Computed values

HSE06 run on ZnNi3O7 (R-3), N atom occupying an O lattice site (next to 3 Ni), 1 in 28 finished: computed maximum bandgap in the neighbourhood of the Fermi energy = 1.958 eV, computed HOMO-LUMO gap = 1.958 eV, total magnetization of the cell = 1 Bohr magnetons, maximum local spin moment = 0.653 Bohr magnetons
HSE06 run on AlKRbF5 (Pmmm), O atom occupying a F lattice site (2-fold site), 1 in 20 finished: computed maximum bandgap in the neighbourhood of the Fermi energy = 3.863 eV, computed HOMO-LUMO gap = 3.464 eV, total magnetization of the cell = 1 Bohr magnetons, maximum local spin moment = 0.810 Bohr magnetons
r²SCAN+D3(BJ) run on C2BiO3 (C2/m) finished: computed maximum bandgap in the neighbourhood of the Fermi energy = 2.438 eV, computed HOMO-LUMO gap = 2.438 eV
HSE06 run on Pb5S2Se2Te (Cm), Sn atom occupying a Pb lattice site (next to 3 S and 3 Se), 1 in 15 (remark: doubtful: the cells may differ in a second way, such as a distortion that only some of them made, so their differences needn't come from the stated change) finished: computed maximum bandgap in the neighbourhood of the Fermi energy = 0.849 eV, computed HOMO-LUMO gap = 0.849 eV
HSE06 run on Ta2Zn3O8 (C2/c) finished: computed maximum bandgap in the neighbourhood of the Fermi energy = 5.464 eV, computed HOMO-LUMO gap = 5.464 eV [lab value: band gap 4.5 eV (powder, UV-Vis diffuse reflectance)]
HSE06 run on cadmium selenide (Fm-3m), Br atom occupying a Se lattice site, 1 in 16 finished: computed maximum bandgap in the neighbourhood of the Fermi energy = 0.308 eV, computed HOMO-LUMO gap = 0.000 eV [lab value: undoped CdSe (α, P63mc): band gap 1.74 eV (298 K)]
r²SCAN+D3(BJ)-ATM run on SrPSe3 (P21/c), Te atom occupying a Se lattice site (site 2 of 3), 1 in 24 finished: computed maximum bandgap in the neighbourhood of the Fermi energy = 2.530 eV, computed HOMO-LUMO gap = 2.530 eV
B1WC run on zinc titanium nitride (I-42d), C atom occupying a N lattice site, 1 in 16 finished: computed maximum bandgap in the neighbourhood of the Fermi energy = 1.327 eV, computed HOMO-LUMO gap = 1.327 eV, total magnetization of the cell = 1 Bohr magnetons, maximum local spin moment = 0.284 Bohr magnetons
RS-DDH run on Rb2Cu2STe (Amm2), neutral Rb vacancy (next to 4 Cu, 4 S and 1 Te), 36-atom cell (remark: doubtful: the run may have ended in a false, metastable or unconverged electronic or spin state) finished: computed maximum bandgap in the neighbourhood of the Fermi energy = 1.763 eV, maximum local spin moment = 0.085 Bohr magnetons
DD-r²SCANH run on Ge2N2O (Cmc21), P atom occupying a N lattice site, 6.25% P finished: computed maximum bandgap in the neighbourhood of the Fermi energy = 5.172 eV, computed HOMO-LUMO gap = 5.172 eV
LAK run on WSTe, 2D slab finished: computed maximum bandgap in the neighbourhood of the Fermi energy = 1.467 eV, computed HOMO-LUMO gap = 1.467 eV
HSE06 run on delafossite CuGaO2 (R-3m), Mo substituting for Cu, 14.3% Mo finished: computed maximum bandgap in the neighbourhood of the Fermi energy = 0.912 eV, computed HOMO-LUMO gap = 0.912 eV, total magnetization of the cell = 5 Bohr magnetons [lab value: undoped CuGaO2 (R-3m): band gap 2.55 eV (powder, optical absorption)]
HSE06 run on GaInSc3N5 (Imm2), Cd atom occupying an In lattice site, 1 in 5 finished: computed maximum bandgap in the neighbourhood of the Fermi energy = 2.108 eV, computed HOMO-LUMO gap = 0.000 eV
HSE06 run on Zn4CdSe2Te3 (Cm), P atom occupying a Te lattice site (next to 3 Cd and 1 Zn), 1 in 9 (remark: doubtful) finished: computed maximum bandgap in the neighbourhood of the Fermi energy = 1.195 eV, total magnetization of the cell = 0.000 Bohr magnetons, maximum local spin moment = 0.000 Bohr magnetons
HSE06 run on CaAg2SnS4 (I-42m) finished: computed maximum bandgap in the neighbourhood of the Fermi energy = 2.124 eV, computed HOMO-LUMO gap = 2.124 eV
HSE06 run on Al7InAs8 (Pmm2), Zn atom occupying an In lattice site, 1 in 4 finished: computed maximum bandgap in the neighbourhood of the Fermi energy = 1.814 eV, computed HOMO-LUMO gap = 0.000 eV
HSE06 run on Na4KI5 (Immm), Ca atom occupying a K lattice site, 1 in 5 finished: computed maximum bandgap in the neighbourhood of the Fermi energy = 4.435 eV, computed HOMO-LUMO gap = 0.000 eV
HSE06 run on AlGa3P3As (Pmm2) finished: computed maximum bandgap in the neighbourhood of the Fermi energy = 2.070 eV, computed HOMO-LUMO gap = 2.070 eV
r²SCAN+rVV10 run on FePSe (P21/c), neutral vacancy on the P sublattice, 48-atom cell finished: computed maximum bandgap in the neighbourhood of the Fermi energy = 0.527 eV
LDA run on BeCN2 (I-4m2), Ge substituting for C, 1 in 9 finished: computed maximum bandgap in the neighbourhood of the Fermi energy = 2.534 eV, computed HOMO-LUMO gap = 2.534 eV
HSE06 run on Th2N2S (P-3m1), As substituting for S, 1 in 6 finished: computed maximum bandgap in the neighbourhood of the Fermi energy = 1.934 eV, computed HOMO-LUMO gap = 0.251 eV, total magnetization of the cell = 1 Bohr magnetons, maximum local spin moment = 0.276 Bohr magnetons
HLE16 run on Al2B5N7 (Cm), neutral vacancy on the B sublattice (site 1 of 3), 42-atom cell (remark: doubtful) finished: computed maximum bandgap in the neighbourhood of the Fermi energy = 1.105 eV
HSE06 run on barium triselenide (Pc), neutral vacancy on the Se sublattice (site 1 of 3), 32-atom cell finished: computed maximum bandgap in the neighbourhood of the Fermi energy = 1.591 eV, computed HOMO-LUMO gap = 1.591 eV [lab value: undoped BaSe3 (P-421m): band gap 1.6 eV (powder, optical absorption edge)]
MGGAC run on SnGe3Si10 (Cm), As atom occupying a Ge lattice site (site 1 of 3), 1 in 6 finished: computed maximum bandgap in the neighbourhood of the Fermi energy = 0.748 eV, computed HOMO-LUMO gap = 0.000 eV
HISS run on TiZrHf2O8 (P-42m) finished: computed maximum bandgap in the neighbourhood of the Fermi energy = 6.083 eV, computed HOMO-LUMO gap = 6.083 eV
PBEsol run on Al2Ga3ScN6 (P-4m2), Ge atom occupying a Ga lattice site (site 1 of 2), 1 in 12 finished: computed maximum bandgap in the neighbourhood of the Fermi energy = 2.193 eV, computed HOMO-LUMO gap = 0.000 eV
vdW-DF2 run on beta-magnesium orthosilicate finished: computed maximum bandgap in the neighbourhood of the Fermi energy = 5.093 eV, computed HOMO-LUMO gap = 5.093 eV [lab value: Mg2SiO4 (forsterite, Pnma): band gap 8.4 eV (single crystal)]
mBJ run on BiMg2PO6 (Cmcm), Ge atom occupying a P lattice site, 1 in 4 (remark: doubtful) finished: computed maximum bandgap in the neighbourhood of the Fermi energy = 2.709 eV
HISS run on platinum(II) sulfide (P42/m), Ir atom occupying a Pt lattice site (site 1 of 3), 1 in 16 finished: computed maximum bandgap in the neighbourhood of the Fermi energy = 1.886 eV, computed HOMO-LUMO gap = 1.886 eV, total magnetization of the cell = 1 Bohr magnetons, maximum local spin moment = 0.702 Bohr magnetons [lab value: undoped PtS (P42/mmc): optical gap 0.8 eV (300 K, direct)]
DD-RSH-CAM run on Ta2LiNaS4 (P-3m1) finished: computed maximum bandgap in the neighbourhood of the Fermi energy = 1.267 eV, computed HOMO-LUMO gap = 1.267 eV
r²SCAN+rVV10 run on YFe2O4 (P2/m), Ni substituting for Fe, 1 in 8 (remark: doubtful: the moment doesn't fit the electron count, so bands are partly filled on this k-mesh) finished: computed maximum bandgap in the neighbourhood of the Fermi energy = 0.377 eV, computed HOMO-LUMO gap = 0.000 eV
HSE06 run on ZnCdSSe (P3m1) finished: computed maximum bandgap in the neighbourhood of the Fermi energy = 1.748 eV, computed HOMO-LUMO gap = 1.748 eV [lab value: Cd0.5Zn0.5S0.5Se0.5 (wurtzite, P63mc): band gap 2.43 eV (film, 300 K, optical transmission)]